DFT results

| Compound | Symmetry | experiment | Theory | Remark | Result |
|---|---|---|---|---|---|
| YRh2 | Fd-3m | formation enthalpy = -196 kJ/mol (by direct-synthesis calorimetry) | DFT (r2SCAN) | - | energy of formation -0.78 eV/atom |
| BaAl4Se7 | Pc | - | r2SCAN0 | - | calculated band gap 4.40 eV |
| CaNb2O6 | Pbcn | a = 14.981, b = 5.749, c = 5.224 Å (powder, X-ray diffraction, on the paper's own axes) | BLYP | - | lattice constant a 15.189 Å; lattice constant b 6.037 Å; lattice constant c 5.282 Å |
| A15 Ti3Ir | - | a = 5.009 Å (A15) | revPBE+D3 | - | lattice constant a 4.913 Å |
| θ-Fe4Al13 | C2/m | - | BEEF-vdW | - | volume 14.3 Å³/atom |
| omeiite (OsAs2) | Pnnm | - | r2SCAN+D4 | - | energy of formation -0.31 eV/atom |
| Tl6SI4 | P4/mnc | volume = 36.69 Å³/atom (293 K, diffraction) | optB86b-vdW | - | volume 36.8 Å³/atom |
| half-Heusler LuPtBi | F-43m | Debye temperature = 190 K (cubic half-Heusler, calorimetric, specific heat) | hybrid DFT (HSE06) | - | Debye temperature 223 K |
| Y3Al5O12 garnet | - | shear modulus = 114 GPa (single crystal, 295 K, from measured single-crystal elastic constants), Young's modulus = 280 GPa (garnet, cubic), Poisson's ratio = 0.25 (single crystal, 295 K, from measured single-crystal elastic constants), C11 = 333 GPa (cubic), C12 = 111 GPa (single crystal) | HSE06+D3 | - | isotropic shear modulus 117 GPa; isotropic Young's modulus 294 GPa; isotropic Poisson's ratio 0.250; elastic constant C11 351 GPa; elastic constant C12 118 GPa; elastic constant C13 118 GPa |
| Bi7O5F11 | C2 | band gap = 4.05 eV (UV-vis diffuse reflectance) | HSE06, corrected for spin-orbit coupling | it relaxed far from the starting structure | calculated least direct gap 4.78 eV |
| Na2CdGe2Se6 | Cc | volume = 27.11 Å³/atom (296 K, diffraction) | optB88-vdW | - | volume 27.9 Å³/atom |
| YNiAl | P-62m | - | r2SCANh | - | energy of formation -0.60 eV/atom |
| ZrSeS | P3m1 | ZrSeS (alloy, P-3m1): band gap = 1.32 eV (optical absorption) | HSE06+D3 | - | calculated band gap 1.05 eV |
| Hg7InS6Cl5 | P-1 | Hg7InS6Cl5 (triclinic): band gap = 2.54 eV | HSE06, corrected for spin-orbit coupling | - | calculated band gap 2.59 eV |
| Na2B8O13 | P21/c | formation enthalpy = -1413.2 kcal/mol, or -2.6645 eV/atom (298 K) | HSEsol | - | energy of formation -2.55 eV/atom |
| tetragonal BaC2 | I4/mmm | a = 4.39, c = 7.04 Å (tetragonal CaC2 type) | hybrid DFT (HSE06) | - | lattice constant a 4.377 Å; lattice constant c 7.216 Å |